DFT results

| crystal | space group | case | functional | remark | result | experiment |
|---|---|---|---|---|---|---|
| half-Heusler RhTiSb | - | (110) slab, 6.4 Å film | hybrid DFT (HSE06) | - | theoretical lowest direct bandgap 0.454 eV | - |
| CuNbSe2 | #186 | - | hybrid DFT (HSE06) | doubtful | theoretical lowest direct bandgap 1.554 eV | - |
| Cd4HgSSe4 | Imm2 | (100) surface, 6.4 Å film | HISS | - | theoretical lowest direct bandgap 2.340 eV | - |
| CuGePS | #160 | (11-20) slab, 9.3 Å film | hybrid DFT (HSE06) | - | theoretical lowest direct bandgap 1.195 eV | - |
| AgSrP | #194 | (11-20) slab, 8.7 Å film | hybrid DFT (HSE06) | - | theoretical lowest direct bandgap 0.898 eV | - |
| AlBiO3 | #62 | (100) slab, 10.8 Å film | DFT-PBEsol | - | theoretical lowest direct bandgap 2.571 eV | - |
| In2Ga2AlSb5 | I-4m2 | (100) surface, 4.4 Å film | HSE12s | - | theoretical lowest direct bandgap 1.414 eV | - |
| AlInPAs | #8 | (010) slab, 6.1 Å film | hybrid DFT (HSE06) | - | theoretical lowest direct bandgap 1.217 eV | - |
| PdFr2Br6 | #225 | (111) slab, 12.4 Å film | r²SCAN+D3(BJ)+SOC | - | theoretical lowest direct bandgap 1.257 eV | - |
| NaGeP | #186 | (11-20) slab, 7.2 Å film | DFT (LDA) | - | theoretical lowest direct bandgap 0.602 eV | - |
| CdSr2O3 | #71 | - | sX-LDA | - | theoretical lowest direct bandgap 3.335 eV | - |
| TiSiO4 | P-421m | (100) surface, 10.9 Å film | HSE12 | - | theoretical lowest direct bandgap 4.169 eV | - |
| InCuS2 | #62 | (100) slab, 12.8 Å film | HSE03+SOC | - | theoretical lowest direct bandgap 1.633 eV | bulk InCuS2 (chalcopyrite, I-42d): band gap = 1.53 eV |
| SrLi2Se2 | #164 | (11-20) slab, 12.9 Å film | DFT (r2SCAN) | - | theoretical lowest direct bandgap 3.329 eV | - |
| Sn2TiS2Se4 | #12 | - | r²SCAN+D3(BJ) | doubtful: the gap is so narrow that the bands may be crossed or inverted | theoretical lowest direct bandgap 0.488 eV | - |
| NbZnF6 | #148 | (11-20) slab, 10.5 Å film | hybrid DFT (HSE06) | - | theoretical lowest direct bandgap 0.313 eV | - |
| Na2K3RbAs2 | #156 | (11-20) slab, 13.3 Å film | hybrid DFT (HSE06) | - | theoretical lowest direct bandgap 0.441 eV | - |
| ZnPbSeTe | #156 | - | HSE06+D3 | - | theoretical lowest direct bandgap 0.806 eV; hole effective mass mh* harmonically averaged over directions 0.471 m_e | - |
| CrLa2O6 | #15 | (001) slab, 4.0 Å film | GW (G₀W₀@PBEsol) | - | theoretical lowest direct bandgap 6.083 eV | bulk CrLa2O6 (C2/c): band gap = 2.39 eV (powder, diffuse reflectance absorption edge) |
| TlSe-type InGaTe2 | I4/mcm | (100) surface, 4.1 Å film | hybrid DFT (HSE06) | - | theoretical lowest direct bandgap 0.989 eV | - |
| HfTe5 | #8 | 2D slab, 3 layers | HSE06+D3 | - | theoretical lowest direct bandgap 0.774 eV | bulk HfTe5 (Cmcm): band gap = 0.02 eV (single crystal, Arrhenius fit of resistance) |
| MgCa2O3 | #164 | (11-20) slab, 4.9 Å film | hybrid DFT (HSE06) | - | theoretical lowest direct bandgap 2.797 eV | - |
| LaRb2CsF6 | #12 | - | hybrid DFT (HSE06) | - | theoretical lowest direct bandgap 7.526 eV | - |
| AlGaBAs3 | #8 | - | HLE17 | - | theoretical lowest direct bandgap 1.260 eV | - |